Computed values

Compound & Space group & System & Method & Remark & Result & lab value \\
\hline
HNiSe2 & Pmn2_1, no. 31 & on the lattice of HNiS2 & HSE06 & - & calculated energy band gap 0.00 eV & - \\
In2Al4N3P3 & Cm, no. 8 & - & PBEsol & doubtful & DOS near E_F (about ±0.4 eV) 0.041 states/eV per atom & - \\
Zn2SeTe & P3m1, no. 156 & - & Stillinger-Weber (force field) & - & single-crystal elastic constant C44 25.94 GPa; ν_H 0.318; polycrystalline longitudinal sound velocity 4.636 km s⁻¹; transverse elastic wave velocity in the polycrystal 2.393 km s⁻¹; Debye characteristic temperature from elastic data 270.6 K & - \\
Na2SiSe3 & Cmc21 & -1% biaxial strain in the (001) plane & HSE06 & - & volume 27.5 A^3/atom & - \\
PdNi6In3Sn2 & P-3m1, no. 164 & - & PBEsol & - & theoretical density 9.845 g/cm³; ⟨d_NN⟩ 2.587 Å; unit-cell edge length a 4.327 Å; lattice constant c 10.82 Å; average distance from the In site to its first coordination shell 2.821 Å & - \\
NiAg7 & I4/mmm & - & EAM (force field) & - & volume 16.5 A^3/atom & - \\
Pb2Si2CGe3 & Cmm2, no. 35 & on the lattice of Sn2Si2CGe3 & SOGGA & - & calculated energy band gap 0.00 eV & - \\
wurtzite InSb & P63mc & +1.2% uniaxial strain along [0001] & r2SCAN & - & unit-cell edge length a 4.615 Å; lattice constant c 7.702 Å; theoretical density 5.530 g/cm³; ⟨d_NN⟩ 2.842 Å; shortest center-to-vertex distance in the In coordination polyhedron 2.842 Å; longest In–X distance (X = first-shell neighbor) 2.864 Å & InSb (P63mc): a = 4.571, c = 7.522 Å (nanostructure, X-ray diffraction); unstrained InSb (zincblende, F-43m): density 5.7751 g/cm³ (300 K) \\
LiCrS2 & P-3m1 & on the lattice of LiCrSe2 & PBEsol+SOC & - & magnetic moment per atom 0.75 μ_B/atom & - \\
SrWPO2 & P4/mmm, no. 123 & at 4 GPa & vdW-DF-cx & - & DOS near E_F (about ±0.2 eV) 0.257 states/eV per atom & - \\
Lu2NbVO8 & C2, no. 5 & at 1.5 GPa & HSE06 & - & calculated energy band gap 4.16 eV & - \\
Zn2SnSiBi4 & I-4, no. 82 & - & WC & - & formation energy per atom 0.25 eV per atom & - \\
LaNiBi2 & P4/nmm, no. 129 & on the lattice of LaNiSb2 & PBEsol & - & DOS near E_F (about ±0.2 eV) 0.676 states/eV per atom & - \\
Mn4Co8ZnIn3 & Pm-3m, no. 221 & -0.5% biaxial strain in the (110) plane & PBEsol+DMFT & - & highest long-lived on-site d-electron moment in the paramagnetic (PM) phase 3.530 μ_B; highest instantaneous on-site magnetic moment of the d electrons 3.684 μ_B & - \\
C10H14N4NiO10 & P-1, no. 2 & at 6 GPa & rVV10 & - & unit-cell edge length a 6.378 Å; b 6.179 Å; lattice constant c 8.255 Å; theoretical density 2.257 g/cm³; ⟨d_NN⟩ 1.161 Å; shortest center-to-vertex distance in the C coordination polyhedron 1.082 Å & C10H14N4NiO10 (P-1): a = 6.289, b = 8.31, c = 8.462 Å (296 K, X-ray diffraction, on the paper's own axes) \\
MnCo3Pt2Ni2 & P-4m2, no. 115 & - & LDA & - & formation energy per atom -0.04 eV per atom & - \\